Calculated properties

| Compound | Space group | Method | Remark | Result | experiment |
|---|---|---|---|---|---|
| rock-salt chromium nitride | - | PET-OMat-S (machine-learned potential) | not the ground state | shear modulus (Hill average) 136.0 GPa; Young's modulus (Hill average) 332.9 GPa; elastic constant C11 452.9 GPa; elastic constant C12 74.38 GPa; elastic constant C44 108.8 GPa; Poisson's ratio (Hill average) 0.223 | Young's modulus = 400 GPa (298 K); CrN (Fm-3m): C11 = 540 GPa (film, X-ray diffraction strain analysis of a polycrystalline coating), Poisson's ratio = 0.22 (film) |
| Zn2Cl3Br | P3m1 | PET-OMat-S+D3(BJ) (machine-learned potential) | - | shear modulus (Hill average) 11.70 GPa; Young's modulus (Hill average) 30.51 GPa; elastic constant C11 69.68 GPa; elastic constant C12 31.99 GPa; elastic constant C13 9.19 GPa; elastic constant C33 27.76 GPa | - |